Calculated properties

Compound & Space group & System & Method & Remark & Magnetic moment per atom [Bohr magnetons per atom] & experiment \\
\hline
cubic perovskite BaFeO3 & - & +1% (001) biaxial strain & hybrid DFT (HSE06) & - & 0.80 & unstrained BaFeO3 (cubic perovskite, Pm-3m): saturation moment per atom 0.7 μB (powder, in a saturating field, magnetisation) \\
monoclinic Rb2NiP2O7 & Cm, No. 8 & - & DFT (r2SCAN) & - & 0.17 & - \\
hexagonal Zn4InCrO7 (zinc indium chromium oxide) & P6_3/mmc, No. 194 & - & DFT (r2SCAN) & - & 0.23 & - \\
orthorhombic CsInVO4 (cesium indium vanadium oxide) & Imm2, No. 44 & - & DFT (r2SCAN) & - & 0.00 & - \\
rhombohedral Na2CoTi3O8 (sodium cobalt titanium oxide) & R3, No. 146 & - & PBE+U & - & 0.00 & - \\
trigonal Re4S5SeTe2 & P3m1, No. 156 & 2 GPa & PBE+D3(BJ) & - & 0.02 & - \\
orthorhombic RbFeGeO4 & Pnma, No. 62 & - & DFT (r2SCAN) & - & 0.00 & - \\
MnNiSe2 & R3m & - & DFT (LDA) & - & 0.78 & - \\
monoclinic In2V2O3S3 & C2, No. 5 & moments aligned ferromagnetically & hybrid DFT (HSE06) & - & 0.40 & - \\
trigonal RhCo2 intermetallic & P-3m1, No. 164 & +2% (0001) biaxial strain & DFT-PBE & - & 1.19 & - \\
hexagonal Mg2Gd3Tl2 intermetallic & P6_3/mmc, No. 194 & - & PBE+U & - & 0.00 & - \\
monoclinic Ta3VO8 (tantalum vanadium oxide) & P2/m, No. 10 & +2% (001) biaxial strain & DFT (r2SCAN) & doubtful: the cell isn't fully relaxed & 0.28 & - \\